Q: What does DFT-PBEsol give for a thin film exposing the (110) face of YAuAgIn (~10 Å thick, outermost Ag replaced by Cd)?
A: The workfunction is 4.02 eV.

Task: estimate the PBEsol+DMFT result for LaRhGa5 in P4/mmm.
Answer: maximum dynamically screened moment of a d shell in the paramagnetic state 0.027 Bohr magnetons and largest unscreened (instantaneous) d-shell local moment 1.169 Bohr magnetons

Task: estimate the HSE12 result for cubic K₂Po(111) in Fm-3m, #225 (9.6 Å thick).
Answer: valence band maximum below the vacuum level 4.04 eV

Q: What does PET-OMAD-S (machine-learned potential) give for monoclinic Au₃Ag₆In₂ in C2/m, #12?
A: The lowest optical phonon frequency at Γ (imaginary shown as negative) is 42.04 cm^-1.

Task: estimate the DFT (r2SCAN) result for neutral interstitial nitrogen (Nᵢ) in tetragonal ZrTi₂AgN in P4/mmm, #123 (30-atom simulation cell, with respect to the elemental phases).
Answer: defect formation enthalpy ΔH_f -2.79 eV

Q: What does DFT-PBEsol give for a neutral La vacancy (next to 3 P and 3 S) in La3P2S in P-3m1 (54-atom cell) (remark: doubtful)?
A: The average DOS within approximately ±0.4 eV of the Fermi level is 0.240 states/eV per atom.

Q: What does N12 give for rhombohedral TaNbC₂(11-20) in R3m, #160 (6.2 Å thick)?
A: The workfunction is 3.58 eV.

Task: estimate the r²SCAN+D3(BJ)-ATM result for tetragonal NaAlSe₂(100) in I4/mcm, #140 (11.3 Å thick).
Answer: valence band maximum below the vacuum level 6.39 eV

Q: What does PBEsol+DMFT give for NiCu2Sb4 in C2/m?
A: The maximum dynamically screened moment of a d shell in the paramagnetic state is 0.038 Bohr magnetons and the largest unscreened (instantaneous) d-shell local moment is 0.951 Bohr magnetons.

Q: What does DFT (r2SCAN) give for the (010) surface of V9Ir in C2/m (8.4 Å film)?
A: The average DOS within approximately ±0.2 eV of the Fermi level is 1.160 states/eV per atom.

Q: What does hybrid DFT (HSE06) give for rhombohedral CoPt₂Ni(11-20) in R-3m, #166 (5.3 Å thick)?
A: The calculated energy gap is 0.00 eV.

Task: estimate the DFT-PBEsol result for CaY6Se8 in Fm-3m.
Answer: Poisson's ratio (Voigt–Reuss–Hill average) 0.254

Q: What does DFT-PBEsol give for A15 Fe in Pm-3n?
A: The net spin moment is 2.04 μB/atom.
Experiment gives Fe (bcc, Im-3m) a saturation moment per atom of 2.2 μB.

Task: estimate the HLE17 result for orthorhombic Ti₃VO₈ in C222, #21.
Answer: net spin moment 0.08 μB/atom

Task: estimate the DFT (LDA) result for substitutional rhodium on the zinc site (Rh_Zn) in zinc-blende ZnSe (1 of 16 replaced).
Answer: calculated width of the largest electronic gap close to E_F 0.229 eV and calculated energy gap between occupied and unoccupied states 0.229 eV
In the lab, undoped ZnSe (cubic, F-43m) shows a band gap of 2.67 eV (300 K).

Q: What does hybrid DFT (HSE06) give for substitutional copper on the aluminum site (Cu_Al) in NiAs-type AlAs (with 8.33% copper)?
A: The average DOS within approximately ±0.4 eV of the Fermi level is 0.264 states/eV per atom.

Q: What does hybrid DFT (HSE06) give for substitutional antimony on the sulfur site (Sb_S) (site 1 of 3) in monoclinic SrPS₃ in P2₁/c, #14 (1 of 24 replaced)?
A: The cell parameter a is 6.870 Å, the b is 7.749 Å, the unit-cell parameter c is 11.53 Å, the mean dopant–nearest-neighbour distance is 2.471 Å and the relative variation of the volume per atom is 2.549 %.

Q: What does DFT (LDA) give for cubic Ca₆SnSiNF in F-43m, #216?
A: The onset energy of strong light absorption (abs. coeff. 10/μm) is 0.886 eV, the optical reflectivity at a wavelength of 589 nm is 42.13 %, the refractive index at 589 nm is 3.465, the k at 589 nm is 2.004, the refractive index at 193 nm is 0.819 and the k at 193 nm is 1.279.

Q: What does DFT (r2SCAN) give for monoclinic Sc₂Ga₄AlInO₁₂ in C2, #5?
A: The average electron effective mass is 0.36 mₑ.

Task: estimate the r²SCANh result for tetragonal Ba₃Hf₂O₇ in I4/mmm, #139.
Answer: calculated energy gap 4.99 eV

Q: What does hybrid DFT (HSE06) give for a neutral zinc-on-palladium antisite (Zn_Pd) (site 3 of 3) in tetragonal Ba₂Pd₄Zn₃Ga in P-4m2, #115 (supercell of 30 atoms)?
A: The average DOS within approximately ±0.4 eV of the Fermi level is 0.392 states/eV per atom.

Task: estimate the SCAN result for the neutral lithium interstitial (Liᵢ) in hexagonal SnGe₅ in P6₃mc, #186 (supercell of 48 atoms, under germanium-rich conditions) (remark: doubtful: it includes the strain energy of another functional's geometry).
Answer: defect formation enthalpy ΔH_f -0.15 eV

Q: What does N12 give for a neutral Rh-on-Ga antisite (5-fold site) in Ca2Rh4InGa3 in P-4m2 (30-atom cell)?
A: The average DOS within approximately ±0.4 eV of the Fermi level is 0.537 states/eV per atom.

Q: What does MACE-MPA-0+D3(BJ) (machine-learned potential) give for monoclinic BaH₄O₂Br₂(001) in C2/c, #15 (7.6 Å thick)?
A: The surface formation energy is 0.34 J m⁻².

Task: estimate the DFT (r2SCAN) result for tetragonal RhAg₈ in I4/mmm, #139.
Answer: ΔE_f 0.08 eV/atom

Task: estimate the optPBE-vdW result for Ti2Rh9Zn in P4/mmm.
Answer: average DOS within approximately ±0.4 eV of the Fermi level 0.922 states/eV per atom

Q: What does BLYP give for hexagonal Hf₃CoNi₂Al₃ in P-62m, #189?
A: The average DOS within approximately ±0.4 eV of the Fermi level is 0.688 states/eV per atom.

Task: estimate the MACE-MPA-0+D3(BJ) (machine-learned potential) result for the neutral barium vacancy (V_Ba) (11-fold site) in monoclinic Ba₂YB₂O₆Cl in P2₁/m, #11 (48-atom simulation cell, with respect to the elemental phases).
Answer: defect formation enthalpy ΔH_f 6.94 eV

Q: What does r²SCAN+SOC give for ScAuAg in P4/nmm?
A: The ΔE_f is -0.64 eV/atom.

Task: estimate the rVV10 result for substitutional iodine on the sulfur site (I_S) in trigonal TiPt₂SSe₅ in P3m1, #156 (1 of 4 replaced).
Answer: average DOS within approximately ±0.4 eV of the Fermi level 0.446 states/eV per atom

Q: What does PBEsol+D3 give for triclinic Na₃Cu₃P₂Se₄S₄ in P1, #1 (remark: doubtful)?
A: The m_h* (harmonic average over directions) is 1.105 mₑ.

Q: What does r²SCAN+D3(BJ) give for substitutional bismuth on the tellurium site (Bi_Te) (site 4 of 4) in trigonal HfSnS₂Te₂ in P3m1, #156 (1 of 12 replaced)?
A: The cell parameter a is 3.808 Å, the unit-cell parameter c is 25.57 Å, the average nearest-neighbor distance at the 3-coordinate dopant site is 2.979 Å and the relative variation of the volume per atom is -0.607 %.